{"formula": "LaRhAuSi2", "sg": "I-4m2, #119", "xc": "r²SCAN", "interband ε2 (0.5 eV)": 56, "interband ε2 (0.75 eV)": 48, "interband ε2 (1 eV)": 26, "interband ε2 (1.25 eV)": 17, "interband ε2 (1.5 eV)": 14, "interband ε2 (2 eV)": 12}
{"formula": "monoclinic wolframite-type copper(II) tungstate", "xc": "r²SCAN shifted to the HSE06 gap", "refractive index at long wavelengths": 2.29, "electronic permittivity": 5.27, "refractive index at 589 nm": 2.39, "birefringence at long wavelengths": 0.208, "birefringence at 589 nm": 0.255, "Abbe number": 18, "expt.": "CuWO4 (P-1): electronic permittivity 4.5 (along c, fit to index dispersion from interference fringes)"}
{"formula": "ordered CaSn0.5Ge0.5", "sg": "P21/m, #11", "xc": "r²SCAN", "states at the Fermi level per eV per atom of its element (Ca 3d)": 0.38, "states at the Fermi level per eV per atom of its element (Sn 5s)": 0.028, "states at the Fermi level per eV per atom of its element (Sn 5p)": 0.28, "states at the Fermi level per eV per atom of its element (Ge 4s)": 0.030, "states at the Fermi level per eV per atom of its element (Ge 4p)": 0.27}
{"formula": "Cs2LiCu2Br6", "sg": "C2/m, #12", "xc": "r²SCAN+rVV10", "volume [Å³/atom]": 30.4}
{"formula": "MoPt2Cu", "sg": "P4/mmm, #123", "xc": "r²SCAN", "states at the Fermi level [per eV per atom]": 0.52}
{"formula": "Y5Si2B8", "sg": "P4/mbm, #127", "xc": "r²SCAN", "field gradient Vzz (Si) [×10²¹ V/m²]": -2.93, "field gradient's asymmetry (Si)": 0.28}
{"formula": "LaMn6Sn4Ge2", "sg": "P6/mmm, #191", "xc": "r²SCAN", "states at Fermi level with spin-orbit coupling [per eV per atom]": 0.64}
{"formula": "ZnGa6Sn", "sg": "P-1, #2", "xc": "r²SCAN", "volume [Å³/atom]": 19.2}
{"formula": "Ca7As3N2", "sg": "Cmmm, #65", "xc": "r²SCAN+rVV10", "mean Bader basin volume (Ca) [Å³]": 14.1, "mean Bader basin volume (As) [Å³]": 42.7, "mean Bader basin volume (N) [Å³]": 17.6}
{"formula": "Y6GaAs2", "sg": "P-62m", "xc": "r²SCAN+rVV10", "shear modulus [GPa]": 39.8, "Young's modulus [GPa]": 100, "Poisson ratio": 0.26, "density [g/cm³]": 5.49, "hydrostatic bulk modulus [GPa]": 68.3, "universal anisotropy index": 0.17}
{"formula": "Ag4Zn8In", "sg": "Pmm2", "xc": "r²SCAN", "wavelength (dip in reflectance) [nm]": 600, "reflectance (dip in reflectance) [%]": 69}
{"formula": "Mg3Ni2Al", "sg": "Fd-3m", "xc": "r²SCAN", "unscreened plasma energy of free electrons [eV]": 4.43, "lowest plasmon [eV]": 13.78, "plasmonic quality −ε1/ε2 at 633 nm": 0.37, "sunlight absorbed by an opaque piece [%]": 35, "daylight through a 10 nm film [%]": 19, "mean interband ε2 from 800 to 2500 nm": 29}
{"formula": "Rb3K4O2I3", "sg": "Immm, #71", "xc": "r²SCAN", "r2SCAN gap without the coupling [eV]": 1.38}
{"formula": "C18H16N4Pt", "sg": "C2/c, #15", "xc": "r²SCAN+rVV10", "nearest neighbours (H–C) [Å]": 1.08, "nearest neighbours (N–C) [Å]": 1.16, "nearest neighbours (C–C) [Å]": 1.36, "nearest neighbours (Pt–C) [Å]": 1.99}
{"formula": "Co8Au", "sg": "I4/mmm, #139", "xc": "r²SCAN", "volume [Å³/atom]": 11.6}
{"formula": "CoNi2Sn4", "sg": "R-3m, #166", "xc": "r²SCAN", "resistivity times mean free path along worst axis [×10⁻¹⁶ Ω m²]": 47.6}